First-principles data

[PBE+D3(BJ)] Sr2OSe [R-3m]: calculated smallest direct gap = 2.304 eV
[HSE06] ThCN [C2/m]: calculated smallest direct gap = 2.940 eV
[HSE06] ferroelectric CsH2PO4: calculated smallest direct gap = 7.253 eV
[HSE06@PBE] SrCaMoWO8 [I-4], +2% biaxial strain in the (001) plane: calculated smallest direct gap = 5.562 eV
[HSE06] SnSrTi2O6 [Amm2]: calculated smallest direct gap = 2.994 eV
[HSEsol] Au2BiAsO8 [C2]: calculated smallest direct gap = 2.582 eV
[HSE06] SnPb3Te4 [Pm-3m]: calculated smallest direct gap = 0.214 eV
[WC] ZnSiN2 [P3m1]: calculated smallest direct gap = 0.754 eV
[HSE06@PBE] orthorhombic BaCl2: calculated smallest direct gap = 6.332 eV
[PBEsol] Sr2TiSnO6 [P4/mmm]: calculated smallest direct gap = 2.275 eV
[PBE+D3(BJ)] BiSbSeTe2, sheet, +2% biaxial strain in its plane: calculated smallest direct gap = 1.017 eV
[PBE] Zr2O3S [Pmm2], -2% biaxial strain in the (001) plane: calculated smallest direct gap = 1.811 eV
[PBEsol] In2GaAlO6 [R3], -2.25% uniaxial strain along [1-100]: calculated smallest direct gap = 2.169 eV
[MS2] rutile TiO2 [P42/mnm], +2% uniaxial strain along [100], other dimensions held: calculated smallest direct gap = 2.289 eV [expt.: unstrained TiO2 (rutile, P42/mnm): smallest direct gap = 3.2 eV]
[HSE06@PBE] cotunnite HfO2 [Pnma]: calculated smallest direct gap = 5.163 eV [expt.: HfO2 (monoclinic, P21/c): smallest direct gap = 5.61 eV (powder, 300 K, diffuse reflectance)]
[PBE] Pb2SnTi3O9 [P4/mmm], at 8 GPa: calculated smallest direct gap = 1.295 eV
[HSE06@PBE] Na4BaS2Br2 [P4/mmm]: calculated smallest direct gap = 3.223 eV
[HSEsol] GaIn5P3As3 [P3m1]: calculated smallest direct gap = 0.654 eV
[HSE06@PBE] InGa7Se4S4 [Cm], +2% uniaxial strain along [010]: calculated smallest direct gap = 1.639 eV
[HSE06@PBE] GeY2Sb2Te7 [P3m1], -3% biaxial strain in the (0001) plane: calculated smallest direct gap = 0.887 eV
[HSE06@PBE] ZnSnO3 [R3c], +3% biaxial strain in the (0001) plane, other dimensions held: calculated smallest direct gap = 2.283 eV [expt.: unstrained ZnSnO3 (R3c): band gap = 3.4 eV]
[WC] Si2C3 [I-4m2]: calculated smallest direct gap = 1.527 eV
[HSE06@PBE] SnO2 [P3221]: calculated smallest direct gap = 3.401 eV [expt.: SnO2 (P42/mnm): band gap = 3.6 eV (300 K, optical)]
[HSE06@PBE] MgZn2O3 [P3m1], -1% uniaxial strain along [1-100]: calculated smallest direct gap = 3.068 eV [expt.: MgZn2O3 (alloy, P63mc): band gap = 3.99 eV (film, optical transmission)]